Q: What does HSE give for CrZrN (P4/nmm, tetragonal)?
A: The density of states within about 0.2 eV of the Fermi energy is 0.377 states/eV per atom.

Task: estimate the HSE result for ordered K₀.₅Na₀.₅RbSe (P4mm, tetragonal).
Answer: calculated density 2.912 g/cm³, average nearest-neighbor distance 3.079 Å, a-axis length 5.136 Å, unit cell dimension c 8.453 Å and average Rb-site bond length (4 nearest neighbors) 3.367 Å

Task: estimate the GGA-PBEsol result for ordered Ta₀.₅Nb₀.₅Sb (Pmm2, orthorhombic).
Answer: B0 144 GPa

Task: estimate the vdW-DF-C09 result for MgZrGa2 (P4/mmm).
Answer: lowest optical phonon frequency at Γ (imaginary shown as negative) 127.1 cm^-1

Task: estimate the HSE result for Au4Si (I-42m) (-3% uniaxial strain along [110]).
Answer: lowest optical phonon frequency at Γ (imaginary shown as negative) 29.68 cm^-1

Task: estimate the rigid-ion Morse (force field) result for Ruddlesden-Popper Ba2ZrO4 (I4/mmm) (-4.5% biaxial strain in the (001) plane).
Answer: lowest optical phonon frequency at Γ (imaginary shown as negative) 87.74 cm^-1

Task: estimate the r²SCAN result for PdK₂Te₂ (Immm, orthorhombic) (remark: doubtful).
Answer: static dielectric constant ε0 11

In experiments on Si0.5Ge0.5 (diamond-type random alloy, Fd-3m), the highest zone-centre phonon is 490 cm⁻¹ (film, 300 K, Raman scattering).
Q: What does Tersoff (force field) give for zinc blende Si₀.₅Ge₀.₅ (+1.5% uniaxial strain along [110]) (remark: without LO-TO splitting)?
A: The highest-frequency Γ mode without LO–TO splitting is 445 cm^-1.

Task: estimate the rMS-RPBEl result for Al₃In₃P₂As₄ (P3m1, trigonal).
Answer: mean atomic volume 25 Å3/atom

Task: estimate the PET-OMat-S (machine-learned potential) result for In₃AuBa (I4mm, tetragonal).
Answer: lowest optical phonon frequency at Γ (imaginary shown as negative) 30.88 cm^-1

Task: estimate the vdW-DF-cx result for Sr3Bi2Se6 (R-3m) (remark: doubtful: it includes the strain energy of another functional's geometry).
Answer: formation energy from the elements -1.3 eV atom⁻¹

As measured, MoN (Fm-3m) has a band gap of 0 eV (B1, a metal, no gap).
Q: What does PBEsol+DMFT give for B1-molybdenum mononitride?
A: The computed bandgap energy is 0.0 eV.

Q: What does GGA-PBEsol give for Cu₃CaGe (P4mm, tetragonal)?
A: The ρλ figure of merit for basal-plane transport is 11.81 10⁻¹⁶ Ω m², the ρ0λ along c is 7.332 10⁻¹⁶ Ω m², the Hill-averaged Poisson ratio is 0.331, the polycrystalline P-wave velocity is 4.604 km s⁻¹, the vt (polycrystal) is 2.314 km s⁻¹ and the θD from the mean sound velocity is 303.0 K.

Q: What does HSE give for PbAg₂SrS₄ (I-42m, tetragonal) (remark: without LO-TO splitting)?
A: The highest-frequency Γ mode without LO–TO splitting is 307 cm^-1.

Task: estimate the r²SCAN result for InGa3BNP4 (Cm).
Answer: mean atomic volume 17 Å3/atom

Task: estimate the SevenNet-0+D3(BJ) (machine-learned potential) result for Sn4SiGe3 (Cm) (+1% uniaxial strain along [001]).
Answer: lowest optical phonon frequency at Γ (imaginary shown as negative) 39.95 cm^-1

Q: What does r2SCAN+SOC give for Fr2KYCl6 (Fm-3m) (remark: doubtful)?
A: The hole effective mass (harmonic mean over directions) is 2.572 m_0.

Q: What does MN15 give for NaCaBi (F-43m)?
A: The computed minimum direct band gap is 2.309 eV.

Task: estimate the PET-OMat-S (machine-learned potential) result for orthorhombic CuSrO₂.
Answer: mean atomic volume 15 Å3/atom

Q: What does HSEsol give for AgPd₃ZrHf (Imm2, orthorhombic)?
A: The computed bandgap energy is 0.0 eV.

Task: estimate the r²SCAN result for MgGeTeO₆ (P312, trigonal).
Answer: mean atomic volume 11 Å3/atom

Q: What does OFR2 give for AlCaBa₂ (P4/mmm, tetragonal)?
A: The density of states within about 0.2 eV of the Fermi energy is 0.849 states/eV per atom and the average electron speed at the Fermi level is 3.194 10⁵ m/s.

Q: What does PET-OMat-S (machine-learned potential) give for Sn₂YLa (P4/mmm, tetragonal) (remark: without LO-TO splitting)?
A: The highest-frequency Γ mode without LO–TO splitting is 134 cm^-1.

Task: estimate the GGA-PBEsol result for CdBeGeS₄ (I-4, tetragonal).
Answer: CBM effective mass 0.24 m_0